BeGeN2, (110)-oriented film, approximately 7 Å thick, indexed in the ordered unit cell, with Ca on the outermost Be sites
functional: HISS+SOC
calculated lowest direct band-gap energy E_dir: 2.525 eV

InGa2As2Sb (Cm), (010) surface, 4.2 Å film
functional: HSE06
calculated lowest direct band-gap energy E_dir: 2.204 eV

Na4SnSe4 (001) (P-42_1c), 10.9 Å thick layer
functional: r2SCAN
calculated lowest direct band-gap energy E_dir: 2.153 eV

ScSbSe2Te (Cm), two-dimensional structure, layer number N = 1
functional: r2SCAN+D3(BJ)
calculated lowest direct band-gap energy E_dir: 0.957 eV

CuAsO2 (P-1)
functional: HSE06+D3(BJ)
calculated lowest direct band-gap energy E_dir: 2.595 eV
harmonic average of the effective mass of holes over crystal directions: 0.990 m_e

CaZrO3, (010) film, about 10 Å thick (on the ordered crystal's own axes), with Zn for the outermost Ca
functional: HISS
calculated lowest direct band-gap energy E_dir: 4.609 eV

lead disulfide (Pa-3)
functional: HSE06
calculated lowest direct band-gap energy E_dir: 1.892 eV

Pb5S2SeTe2 (010) (Imm2), 9.3 Å thick layer
functional: mTASK
calculated lowest direct band-gap energy E_dir: 1.998 eV

HgZn4S3Se2 (100) (Imm2), 7.9 Å thick layer
functional: r2SCAN
calculated lowest direct band-gap energy E_dir: 1.811 eV

orthorhombic TlO4Cl (Pnma), (001) surface, 11.2 Å film
functional: HSEsol+SOC
calculated lowest direct band-gap energy E_dir: 5.888 eV

ordered Ga0.5Al0.5N (Pca2_1)
functional: HSE06@PBE
calculated lowest direct band-gap energy E_dir: 4.352 eV

AlGa2N3 (100) (Cmc2_1), 4.7 Å thick layer
functional: PBEsol
calculated lowest direct band-gap energy E_dir: 1.526 eV
lab value: AlGa2N3 (alloy, P63mc): band gap = 4.09 eV (film, photoluminescence peak)